Calculated properties

formula & space group & case & method & remark & calculated band gap E$_g$ [eV] & lab value \\
\hline
TiAg$_2$MgSe$_4$ & I$\bar{4}$, no. 82 & [110]–[001] shear strain: +1.5% & HSE06 & - & 2.0 & - \\
ZnCdMgO$_3$ & P3m1, no. 156 & P = 10 GPa & PBEsol+D3 & - & 0.6 & - \\
In$_2$CuAuTe$_4$ & I$\bar{4}$2m, no. 121 & - & PBEsol & - & 0.0 & - \\
Ti4GaC2P & P-6m2 & - & HISS & - & 0.0 & - \\
zinc-blende magnesium telluride & - & - & LDA & - & 2.2 & band gap = 3.4 eV (zincblende, direct, low temperature) \\
PtTa & P4/nmm, no. 129 & +3% (100) biaxial strain & HSE06 & - & 0.0 & unstrained PtTa (phase not stated): band gap = 0 eV (a metal, no gap) \\
GaTiMg$_2$ & P4/mmm, no. 123 & - & vdW-DF3-opt2 & - & 0.0 & - \\
Pd$_2$ZrO$_6$ & P$\bar{3}$1m, no. 162 & -0.5% [1$\bar{1}$00] uniaxial strain & ωB97X & doubtful: the k-points may have missed a band edge, or a crossing of bands & 7.7 & - \\
MoTaCN & Pmn2$_1$, no. 31 & - & mBEEF & - & 0.0 & - \\
InNaBr$_4$ & I$\bar{4}$, no. 82 & - & HSE06 & - & 4.3 & - \\
Be$_4$NaAs$_3$ & P4/mmm, no. 123 & - & GAM & - & 0.0 & - \\
Ga$_2$AlCu$_3$O$_6$ & C2/m, no. 12 & - & r2SCAN & - & 1.6 & - \\
Sr2SSe & R-3m & - & HSE06 & - & 3.2 & - \\
CrC & Fm-3m & +1.6% biaxial strain in the (110) plane & PBEsol+DMFT & - & 0.0 & - \\
YCuGeS$_4$ & I$\bar{4}$, no. 82 & - & r2SCAN & doubtful: it relaxed to a cell whose proportions differ from the given one's by over 8% & 1.6 & - \\
TiYN$_2$ & R$\bar{3}$m, no. 166 & using the YHfN$_2$ cell parameters & PBEsol & - & 0.0 & - \\
ZnCdMg$_2$Se$_4$ & Amm2, no. 38 & - & HSE06 & - & 2.5 & - \\
Ga$_2$NaLiS$_4$ & I$\bar{4}$, no. 82 & - & HSE06 & - & 4.0 & - \\
Ga$_2$AuPt$_3$Mg$_4$ & C2, no. 5 & +3% biaxial strain parallel to (001), zero out-of-plane strain & optB86b-vdW & - & 0.0 & - \\
ordered GaP$_{0.25}$As$_{0.75}$ & Pm, no. 6 & using the Al$_4$PAs$_3$ cell parameters & r2SCAN0 & - & 2.4 & GaP0.25As0.75 (alloy, F-43m): band gap = 1.72 eV (film, photoluminescence) \\
K5AuCl4 & C2/m & - & HSE06 & - & 3.9 & - \\
RbCdIrBr4Cl2 & C2 & +3.6% biaxial strain in the (100) plane & HSE06 & - & 3.3 & - \\
strontium orthostannate (Sr$_2$SnO$_4$) & P2$_1$/m, no. 11 & - & HSE06 & - & 4.1 & Sr2SnO4 (Cmce): optical gap = 4.6 eV (roughly, at an unstated temperature, by optical absorption) \\
Ca4Ga6O13 & I-43m & - & AM05 & - & 3.3 & - \\